formula, space group, case, theory, remark, result, experimental value
SrPtZnAl2, I4mm, -, SevenNet-l3i5 (machine-learned potential), -, G_VRH 20.29 GPa; isotropic Young's modulus in the Voigt–Reuss–Hill (VRH) scheme 55.23 GPa; stiffness matrix element C11 91.09 GPa; stiffness matrix element C12 38.14 GPa; stiffness matrix element C13 60.56 GPa; stiffness matrix element C33 111.0 GPa, -
Y2PdN2, I4/mmm, -, r2SCAN, -, N(E) within ~0.2 eV of E_F 0.021 states/eV per atom, -
ordered Ti0.5Zr0.5VN2, P3m1, -, TPSS, -, volume per atom 11.6 Å3/atom, -
MgIn2SnO6, R3, -, HSE06, -, computed minimum direct energy gap 3.518 eV, -
BaS3, P-421m, "(001) biaxial strain, ε = +1.5%", LDA, -, E_strain 2.386 meV/atom; mean in-plane stress (negative in compression) 1.329 GPa, -
Sr2TeCl2, P-3m1, -, PET-OMat-S (machine-learned potential), -, G_VRH 14.64 GPa; isotropic Young's modulus in the Voigt–Reuss–Hill (VRH) scheme 38.15 GPa; stiffness matrix element C11 49.98 GPa; stiffness matrix element C12 24.00 GPa; stiffness matrix element C13 26.05 GPa; stiffness matrix element C33 39.80 GPa, -
ordered BaTeSe0.5S0.5, P1, "(001) biaxial strain, ε = +1.2%", vdW-DF-cx, -, computed minimum direct energy gap 0.873 eV, -
TiAl3-type TaPd3, -, -, LDA, -, volume per atom 14.6 Å3/atom, volume 15.01 Å³/atom (diffraction)
ordered Mo1.5W0.5O3, R3, -, r2SCAN, -, volume per atom 10.5 Å3/atom, -
MoRu2Ni, P-6m2, -, PBEsol, -, N(E) within ~0.2 eV of E_F 1.317 states/eV per atom; ⟨v_F⟩ 3.079 10⁵ m/s; G_VRH 120.5 GPa; isotropic Young's modulus in the Voigt–Reuss–Hill (VRH) scheme 316.8 GPa; stiffness matrix element C11 442.4 GPa; stiffness matrix element C12 210.4 GPa, -
In2AlP2As, I-4m2, "(001) biaxial strain, ε = -1.6%", r2SCAN, -, out-of-plane strain ε_⊥ for the (001) orientation 1.695 %, -
ZrTiRuN3, P312, -, r2SCAN, -, D_calc 7.414 g/cm³; mean nearest-neighbour (NN) spacing 2.167 angstrom; lattice constant a 5.158 angstrom; unit cell dimension c 5.486 angstrom; average Ru-site bond length (6 nearest neighbors) 2.208 angstrom, -
FeRh3Al2, P4/mmm, -, r2SCAN, -, N(E) within ~0.4 eV of E_F 0.395 states/eV per atom; spin polarisation near the Fermi level -46.90 %; highest spin magnetic moment among all atomic sites 3.451 μB, -
SbAlO3, Pm-3m, -, SevenNet-l3i5 (machine-learned potential), -, enthalpy of formation -1.84 eV/atom, -
AgCuIn2Se4, I-4, at 4 GPa, r2SCAN, without LO-TO splitting, highest-frequency Γ mode without LO–TO splitting 232 cm-1, -
ordered Mg0.25Hg0.5Zn0.25Te, R3m, -, HISS, -, Debye temperature derived from elastic moduli 174.0 K, -